Simulation summary

* rock-salt indium mononitride (space group Fm-3m, no. 225), (1 1 0) facet, 8.2 Å thick film: DFT-PBEsol surface energy σ 1.71 J m-2
* ilmenite-type LiNbO3 (space group R-3), N substituting for O, 1 in 24: DFT-PBEsol substitution energy E_sub 5.40 eV
* Sn3SiGe2N8 (space group Pm, no. 6): DFT-PBEsol ρ_calc 5.489 g/cm^3, average nearest-neighbor distance ⟨d_NN⟩ 1.866 Å, a 8.235 Å, unit-cell parameter b 3.209 Å, length of lattice vector c 8.305 Å, lattice parameter β (conventional cell) 117.8 °
* BN (space group Fmm2), sheet, 2 layers: LAK (remark: doubtful: it includes the strain energy of another functional's geometry) cleavage energy 0.14 J m-2
* MnP-type NiSi (space group Pnma), (001) surface, 5.5 Å film: DFT-PBEsol electron work function 4.35 eV [lab value: NiSi (Pnma): work function = 4.82 eV]
* Cu3Au-type HfRh3, (1 1 1) facet, 6.7 Å thick film: DFT-r2SCAN electron work function 4.67 eV
* Ti3AgS3 (space group P63/mmc, no. 194), (0001) facet, 8.9 Å thick film: DFT-PBEsol electron work function 3.63 eV
* ScGe (space group Cmcm): DFT-PBE a 4.021 Å, unit-cell parameter b 10.13 Å, length of lattice vector c 3.787 Å, ρ_calc 5.064 g/cm^3, average nearest-neighbor distance ⟨d_NN⟩ 2.702 Å, shortest interatomic distance 2.636 Å [lab value: a = 4.007, b = 10.06, c = 3.762 Å (powder, diffraction, on the paper's own axes)]
* dhcp Co (space group P63/mmc), (0001) surface, 4.0 Å film: DFT-r2SCAN electron work function 4.98 eV [lab value: Co (hcp, P63/mmc): work function = 5.1 eV ((0001) face, 300 K, photoemission)]
* Sc2F3Br3 (space group R3), sheet, 3 layers: PBE0+D3(BJ) calculated minimum direct energy gap 3.674 eV
* YSc2AlN4 (space group P2/m, no. 10), substitutional Sr impurity at the Sc site (Sr_{Sc}) (site 2 of 2), 1 of 8 replaced: DFT-r2SCAN calculated energy gap between occupied and unoccupied states 0.000 eV
* In3Al2GaN6 (space group Cm): DFT-PBEsol bulk modulus 159 GPa
* LaRh2B2C (space group I4/mmm, no. 139): DFT-PBEsol electronic DOS in a window of about ±0.4 eV centered on the Fermi energy 0.374 states/eV per atom
* hafnium titanate (space group C2/m, no. 12), (1 0 0) facet, 6.0 Å thick film: DFT-PBEsol surface energy σ 0.65 J m-2
* W4Te3Se5, sheet: DFT-PBEsol calculated band gap 1.44 eV
* dicalcium stannate (space group Pbam, no. 55), (1 0 0) facet, 8.6 Å thick film: HSE06@PBE electron affinity χ 3.69 eV
* BiSb3Se3Te3 (space group Pm, no. 6), neutral Te vacancy (V_{Te}) (next to 1 Bi and 2 Sb), 40-atom supercell, elemental reference states: rev-vdW-DF2 (remark: doubtful: it includes the strain energy of another functional's geometry) E_f 1.35 eV
* Zr3Ag (space group P4/mmm, no. 123), ε_biaxial = -1%, strain plane (001): DFT-PBEsol electronic DOS in a window of about ±0.4 eV centered on the Fermi energy 1.214 states/eV per atom
* arsenic anhydride (space group Fdd2, no. 43), neutral O vacancy (V_{O}) (site 3 of 3), 28-atom cell, O-rich growth conditions: DFT-PBE (remark: doubtful: it includes the strain energy of another functional's geometry) E_f 1.78 eV
* Al4AsP3 (space group P-43m, no. 215): DFT (LDA) orientationally averaged effective hole mass (harmonic average) 0.299 m_0
* ZnS (space group P42/mnm), neutral Zn vacancy, 32-atom cell, S-rich: PET-OMat-S+D3(BJ) (machine-learned potential) E_f 2.53 eV
* Si (space group R-3m), neutral Cu interstitial, under -2% of biaxial strain in the (111) plane, 32-atom cell, from the pure elements: DFT (LDA) E_f 1.56 eV
* bcc columbium, substitutional Pb impurity (Pb_{Nb}), 1 of 32 replaced: DFT-PBE electronic DOS in a window of about ±0.4 eV centered on the Fermi energy 1.236 states/eV per atom
* Mg2Ti3SnO10 (space group Cm, no. 8): DFT-PBEsol (remark: doubtful) orientationally averaged effective hole mass (harmonic average) 1.158 m_0